Crystal & Space group & Method & Shear modulus [GPa] & Young's modulus E [GPa] & Poisson's ratio & Density [g/cm^3] & K [GPa] & Universal anisotropic index & lab value \\
\hline
Ni2 Pd1 Sc3 & No. 123 & r2SCAN meta-GGA & 47.1 & 125 & 0.32 & 6.08 & 118 & 0.02 & - \\
Zr3CuAu2Al3 & P-62m & r2SCAN meta-GGA & 70.5 & 181 & 0.28 & 8.36 & 140 & 0.58 & - \\
Co1 Pd1 Ti4 & No. 123 & r2SCAN meta-GGA & 67.4 & 175 & 0.30 & 6.51 & 146 & 0.82 & - \\
Ba3 Cu2 & No. 164 & r2SCAN meta-GGA & 9.9 & 25.4 & 0.28 & 4.93 & 19.2 & 1.7 & - \\
Y4PdPt2 & R-3m & r2SCAN meta-GGA & 29.5 & 79.9 & 0.35 & 8.53 & 91.4 & 0.33 & - \\
Rh1 Ti1 Zn1 & No. 63 & r2SCAN meta-GGA & 65.7 & 174 & 0.33 & 8.06 & 166 & 0.31 & - \\
Ag6 Ba1 Si2 & No. 123 & r2SCAN meta-GGA & 31.9 & 84.5 & 0.33 & 7.82 & 80.3 & 1.2 & - \\
antiperovskite Yb$_{3}$PbO & - & r2SCAN meta-GGA & 48.9 & 118 & 0.20 & 11.2 & 66.3 & 0.01 & - \\
Co1 Ge1 Ni1 Ti1 & No. 119 & r2SCAN meta-GGA & 75.7 & 200 & 0.32 & 8.00 & 186 & 0.83 & - \\
BaHBr & P4/nmm & r2SCAN+rVV10 & 18.8 & 47.7 & 0.27 & 4.85 & 34.2 & 0.36 & density = 4.73 g/cm³ (PbClF type, 298 K) \\
hexagonal lithium cadmium borate & - & r2SCAN meta-GGA & 29.6 & 80.6 & 0.36 & 4.56 & 94.7 & 3.8 & density = 4.5 g/cm³ (hexagonal, single crystal) \\
antiperovskite Nd$_{3}$InN & No. 221 & r2SCAN meta-GGA & 56.8 & 138 & 0.22 & 7.34 & 80.9 & 0.05 & - \\
ZnSe (zinc selenide) & No. 186 & r2SCAN meta-GGA & 30.0 & 78.0 & 0.30 & 5.27 & 65.2 & 0.17 & ZnSe (F-43m): shear modulus = 29.1 GPa; ZnSe (sphalerite, F-43m): Poisson's ratio = 0.28 (CVD material); ZnSe (zincblende, F-43m): Young's modulus = 67 GPa, density = 5.3 g/cm³ (300 K), bulk modulus = 62 GPa (ultrasonic) \\
Zr5Mn4Ir & P4/mmm & r2SCAN meta-GGA & 48.8 & 125 & 0.28 & 7.73 & 96.6 & 0.83 & - \\
Mg2 Rh2 Si1 & No. 127 & r2SCAN meta-GGA & 55.4 & 145 & 0.31 & 5.89 & 124 & 1.1 & - \\
La2 Rh1 Si3 & No. 191 & r2SCAN meta-GGA & 60.0 & 150 & 0.25 & 5.93 & 97.8 & 0.19 & - \\
Sc3Co2Sn4 & C2/m & r2SCAN meta-GGA & 40.6 & 104 & 0.29 & 6.57 & 80.3 & 1.0 & - \\
As4 Ir2 Sr3 & No. 12 & r2SCAN meta-GGA & 27.8 & 70.3 & 0.27 & 7.36 & 46.1 & 2.3 & - \\
Sr2La2MgTi3O12 & P1 & r2SCAN meta-GGA & 88.3 & 223 & 0.26 & 5.59 & 157 & 0.21 & - \\
Ge3 O4 & No. 55 & r2SCAN meta-GGA & 34.0 & 88.9 & 0.31 & 5.17 & 62.4 & 5.6 & - \\
Mn$_{2}$V$_{2}$O$_{7}$ (manganese pyrovanadate) & No. 14 & r2SCAN+U & 34.6 & 91.4 & 0.32 & 3.85 & 81.9 & 0.35 & Mn2V2O7 (thortveitite type, C2/m): density = 3.8 g/cm³ (X-ray) \\
PrCdGa & P-62m & r2SCAN meta-GGA & 43.0 & 106 & 0.23 & 7.42 & 66.4 & 0.26 & - \\
tetragonal lithium indium oxide & - & r2SCAN meta-GGA & 61.4 & 155 & 0.26 & 5.86 & 92.3 & 1.4 & - \\
Ac2NpN2Te2 & C2/m & r2SCAN+rVV10 & 35.7 & 90.5 & 0.27 & 8.77 & 64.5 & 0.31 & - \\